Formula; Symmetry; Method; Volume [Å³ per atom]; experimental value
monoclinic Li5Cu2Fe5O12 (lithium copper iron oxide); #5; DFT (r2SCAN); 9.2; -
monoclinic ordered Rb0.5Li0.5FeSi2O6; #5; r2SCAN+U; 11.3; -
CuSCN; P63mc; DFT (r2SCAN); 17.0; CuSCN (Pbca): volume 16.53 Å³/atom (diffraction)
rhombohedral KNa2YBr6 (potassium sodium yttrium bromide); #146; r2SCAN+rVV10; 32.1; -
Ruddlesden-Popper TiSr2O4; -; r2SCAN0; 13.4; volume 13.58 Å³/atom (diffraction)
tetragonal intermetallic FePd12Sn3; #123; DFT (r2SCAN); 15.6; -
perovskite ErLaO3; -; hybrid DFT (HSE06); 14.9; volume 15.00 Å³/atom (diffraction)
rhombohedral intermetallic Mn3Co4Ga; #166; DFT (r2SCAN); 11.8; -
TiGeF6; Fm-3m; DFT (r2SCAN); 17.2; -
tetragonal AlK2H4F; #123; DFT (r2SCAN); 15.9; -
cubic intermetallic CeMnNi4; #216; DFT (r2SCAN); 13.8; -
CsCl-type TlCa; -; r2SCAN+rVV10; 28.1; volume 28.47 Å³/atom (diffraction)
Ti2Ag; I4/mmm; DFT (r2SCAN); 17.1; -
double perovskite MnNiBi2O6; #14; DFT (r2SCAN); 11.5; -
Heusler AlMnRh2; -; DFT (r2SCAN); 13.6; -
Lu2Se2S; Immm; r2SCAN+rVV10; 25.4; -